First-principles data

- Sc2GaAl3N6 [C2/m], C2/m order with 43% unlike pairs: PET-OMAD-S (machine-learned potential) cell volume per atom 9.5 Å³ per atom
- MgCdSnGeO6 [R3]: PBEsol cell volume per atom 11.0 Å³ per atom
- wurtzite AlAs, -3% biaxial strain in the (0001) plane: MACE-MPA-0+D3(BJ) (machine-learned potential) cell volume per atom 22.0 Å³ per atom [measured: unstrained AlAs (F-43m): volume = 22.67 Å³/atom (diffraction)]
- ordered Hf0.25Zr0.5Ti0.25O2 [Pm], -1.5% biaxial strain in the (010) plane: MACE-MPA-0 (machine-learned potential) cell volume per atom 11.5 Å³ per atom